V2AlC MAX phase (space group P63/mmc), -0.8% biaxial strain in the (11-20) plane; r2SCAN meta-GGA; mean atomic volume: 11.7 Å3/atom
MnLiCs2Cl6 (space group Fm-3m, No. 225); PBEsol+SOC; max. atomic spin moment ms: 3.715 μ_B; max. abs. orbital moment on a single atom: 0.001 μ_B
SiTe3 (space group P4/mmm, No. 123); MACE-MPA-0 (machine-learned potential); mean atomic volume: 29.5 Å3/atom
VKCl6 (space group F-43m, No. 216); DFT (PBEsol) (remark: doubtful); harmonic mean of the directional hole effective masses: 1.502 m_e
Co7W (space group Fm-3m, No. 225); PET-OMat-S (machine-learned potential); mean atomic volume: 11.3 Å3/atom
tetragonal calcium titanate perovskite, -0.75% uniaxial deformation along [110]; GW (G0W0@HSE06); calculated band gap Eg: 4.40 eV; vs experimental value: unstrained CaTiO3 (Pnma): band gap 3.6 eV (approximate)
Zn3Pd2 (space group P-3m1, No. 164); BEEF-vdW; ΔEf: -0.36 eV per atom
GaInN2 (space group P3m1, No. 156); GW (G0W0@PBE); calculated band gap Eg: 0.75 eV; vs experimental value: In0.5Ga0.5N (alloy, wurtzite, P63mc): band gap 1.75 eV (film, 295 K, optical absorption)
Mg2Ca3Ge4 (space group C2/m, No. 12); SevenNet-0 (machine-learned potential) (remark: without LO-TO splitting); highest optical phonon frequency at Γ: 254 cm^-1
GeAs4S7 (space group P-3m1, No. 164); r2SCAN+rVV10; mass per unit volume: 4.102 g/cc; average nearest-neighbor distance: 2.540 Å; cell parameter a: 3.634 Å; lattice constant c: 21.12 Å; mean bond length between the As site and its 6 nearest neighbours: 2.591 Å
Ni4YLaSi4 (space group Cmmm, No. 65); PET-OMat-S (machine-learned potential); mean atomic volume: 15.6 Å3/atom
AuBiOSe (space group P4/nmm); DFT-LDA; density of states N(E) averaged over approximately EF ± 0.2 eV: 0.131 states/eV per atom
C4H10Br2AuN10 (space group P-1); r2SCAN+D3(BJ); mean atomic volume: 11.5 Å3/atom
Co12NbTaTi2 (space group P4/mmm, No. 123); SevenNet-0 (machine-learned potential) (remark: without LO-TO splitting); highest optical phonon frequency at Γ: 244 cm^-1
MoCrY2CSi2 (space group Cm, No. 8); HSE06 hybrid DFT; density of states N(E) averaged over approximately EF ± 0.2 eV: 0.184 states/eV per atom
HfVCN (space group R3m, No. 160), -1.5% uniaxial deformation along [1-100]; r2SCAN meta-GGA; density of states N(E) averaged over approximately EF ± 0.2 eV: 0.430 states/eV per atom; mean Fermi velocity ⟨vF⟩: 4.128 10⁵ m/s; strain energy per atom: 3.470 meV atom⁻¹; tension-positive uniaxial stress: -7.095 GPa
TaCu2ScO6 (space group R3, No. 146); PBEsol+DMFT; largest long-lived d-shell local moment in the paramagnetic state: 0.913 μ_B; max. instantaneous d moment: 0.968 μ_B
CaHfPb2O6 (space group F-43m); HSE06 hybrid DFT; mass per unit volume: 8.526 g/cc; cell parameter a: 8.281 Å
RuSb (space group Pnma, No. 62), +2.4% (010) biaxial strain, out-of-plane dimension fixed; vdW-DF2; density of states N(E) averaged over approximately EF ± 0.2 eV: 1.002 states/eV per atom; strain energy per atom: 16.05 meV atom⁻¹; average in-plane stress (tensile positive): 5.079 GPa
CsInCdCl6 (space group P312); PET-OMAD-S (machine-learned potential); incompressibility: 16 GPa
InAuSc2 (space group P4/mmm, No. 123); DFT (PBEsol) (remark: doubtful); isotropic shear modulus μ (Hill approximation): 30.41 GPa; Hill-averaged Poisson ratio: 0.347; polycrystalline longitudinal elastic wave velocity vl: 3.987 km s⁻¹; vt (polycrystal): 1.927 km s⁻¹; Debye temperature from elastic constants: 236.2 K
HfSc3N4 (space group Cmmm, No. 65); DFT (PBEsol); density of states N(E) averaged over approximately EF ± 0.2 eV: 0.140 states/eV per atom
NiNbSi3 (space group Cmmm, No. 65); DFT (PBEsol); lowest ω_opt(Γ) (< 0 if imaginary): -48.40 cm^-1
AgAuZnSiS4 (space group I-4), +2% biaxial strain in the (001) plane, other dimensions held; HSE06 hybrid DFT (remark: doubtful); harmonic mean of the directional hole effective masses: 1.040 m_e